DFT results

Within r2SCAN, Mn₃Ga₄ (P4/mmm) is found to have a volume of 15.4 Å³/atom.
Within r2SCAN, Sr12BiCu12Sc11Se36 (C2/m) is found to have a volume of 22.9 Å³/atom.
Within r2SCAN+rVV10, Sr3MgSe4 (P4/mmm) is found to have a volume of 28.2 Å³/atom.
Within r2SCAN, Sr₂CuGeSi₂ (Fmmm) is found to have a volume of 23.0 Å³/atom.
Ca₂Cu₃Ge₅ (Ibam) was studied in r2SCAN, where its volume equals 17.9 Å³/atom.
Within r2SCAN+rVV10, Pd(AsF6)2 (P-1) is found to have a volume of 12.2 Å³/atom.
Within r2SCAN+rVV10, Sc₆In₂O (Fm-3m) is found to have a volume of 19.9 Å³/atom.
Within r2SCAN+rVV10, TmCl₂F (Immm) is found to have a volume of 23.6 Å³/atom.
AgCu₇In₈Te₁₆ (I-4) was studied in HSEsol, where its volume equals 29.8 Å³/atom.
Within r2SCAN, YMnSi (P4/nmm) is found to have a volume of 19.3 Å³/atom.
Within r2SCAN+D4, HfXe₁₅N₁₆H₁₆O₄₈F₃₂ (Cm) is found to have a volume of 14.6 Å³/atom.
Rb₂AgTaS₄ (Fddd) was studied in r2SCAN+rVV10, where its volume equals 29.0 Å³/atom. As measured, Rb2AgTaS4 (Fddd) has a volume of 29.64 Å³/atom (diffraction).
Ho₂GeSi (Amm2) was studied in r2SCAN, where its volume equals 21.6 Å³/atom.
Within B3LYP, Si₂₈C₃As (I-43m) is found to have a volume of 18.4 Å³/atom.
Ho₃Zr₂Sb₃ (P6₃/mcm) was studied in r2SCAN+rVV10, where its volume equals 24.5 Å³/atom.
Within r2SCAN, Ti₅Ru₆Al (Immm) is found to have a volume of 14.2 Å³/atom.
Within r2SCAN+U, NaFe₃O₅ (Pnnm) is found to have a volume of 10.8 Å³/atom.
Pd₆Au₅Bi (Immm) was studied in r2SCAN, where its volume equals 16.8 Å³/atom.
Within r2SCAN, FeZr₂₄W₇N₄₈ (Cm) is found to have a volume of 12.4 Å³/atom.
HfW (Cmmm) was studied in r2SCAN, where its volume equals 18.2 Å³/atom.
RuSi4P4 (P1) was studied in r2SCAN, where its volume equals 16.8 Å³/atom.
Within r2SCAN+rVV10, BaBi₂S₄ (P-6) is found to have a volume of 26.9 Å³/atom.
Se2O5 (P21/c) was studied in r2SCAN+rVV10, where its volume equals 15.2 Å³/atom. As measured, Se2O5 (P21/c) has a volume of 15.85 Å³/atom (diffraction).
Within HSE06, Li2GeO3 (Cmc21) is found to have a volume of 10.6 Å³/atom. Experiment gives it a volume of 10.66 Å³/atom (diffraction).
Pd₂MnAl (I4/mmm) was studied in PBEsol, where its volume equals 14.1 Å³/atom.
NiPdSi (P-62m) was studied in r2SCAN, where its volume equals 12.4 Å³/atom.
Within r2SCAN+rVV10, elpasolite Cs₂NaLaBr₆ is found to have a volume of 37.7 Å³/atom.
Within r2SCAN, AuAsN₂ (I-42d) is found to have a volume of 13.0 Å³/atom.
Sr3Sn (Pm-3m) was studied in r2SCAN, where its volume equals 38.2 Å³/atom.
Within r2SCAN, Ni₅(PO₄)₄ (P-1) is found to have a volume of 10.5 Å³/atom.
Cs₄SrSn₃Se₉ (R3) was studied in r2SCAN, where its volume equals 36.3 Å³/atom. In the lab, Cs4SrSn3Se9 (R3) shows a volume of 34.71 Å³/atom (293 K, diffraction).
Hf₂Ti₃Ge₄ (P2₁/c) was studied in r2SCAN, where its volume equals 16.8 Å³/atom.